First-principles data

Sb4Te3 (R-3m) by r2SCAN+D3(BJ) -> V/N 32.0 Å3/atom; vs experiment: volume = 31.50 Å³/atom (293 K, diffraction)
scandium rhodium germanide (ScRhGe) (No. 189) by DFT-PBEsol -> near-Fermi-level density of states (DOS, window half-width ≈ 0.2 eV) 0.412 states/eV per atom
lithium calcium silver phosphide (LiCa2AgP2) (No. 187) by AM05 -> stiffness matrix element C33 77.76 GPa, stiffness matrix element C44 38.91 GPa, Poisson's ratio (Voigt–Reuss–Hill average) 0.224, longitudinal sound speed in the polycrystalline material 5.645 km/s, polycrystalline shear wave velocity 3.367 km/s, Θ_D (elastic) 411.5 K
CsKH2Cl4 (I422) by DFT-r2SCAN -> formation energy from the elements -1.43 eV/atom
Au7In2Ga2 intermetallic (No. 12), at 10 GPa by DFT-PBEsol (remark: doubtful: the cell's symmetry or starting geometry may have kept it from a lower structure) -> unit-cell parameter a 11.99 angstrom, lattice constant b 8.661 angstrom, lattice parameter c 4.031 angstrom, ρ 14.77 g/cm3, average nearest-neighbor distance ⟨d_NN⟩ 2.574 angstrom, d_min(Au–first shell) 2.505 angstrom
Li2HPS4 (No. 1) by DFT (LDA) -> calculated smallest direct gap 2.582 eV
Hf3S5Se (No. 8) by rev-vdW-DF2 -> V/N 22.5 Å3/atom
In4Al3P6Sb (R3m) by PET-OMAD-S (machine-learned potential) -> bulk modulus 67 GPa